DFT-PBEsol predicts that WVCN in Amm2, no. 38 has a ΔE$_{f}$ of -0.69 eV atom⁻¹.
PET-MAD-S 1.6 (machine-learned potential) gives IrSrNaH$_{6}$ in P3m1, no. 156 a ΔE$_{f}$ of -0.54 eV atom⁻¹.
RPA@r²SCAN gives Nb2MoPd in P4/mmm a ΔE$_{f}$ of -0.16 eV atom⁻¹.
Experiment gives Au3Pd (alloy, Fm-3m) a formation enthalpy of -32 kJ/mol (298 K, direct reaction calorimetry). LDA+SOC gives Au$_{3}$Pd in I4/mmm, no. 139 (remark: doubtful: it includes the strain energy of another functional's geometry) a ΔE$_{f}$ of -0.06 eV atom⁻¹.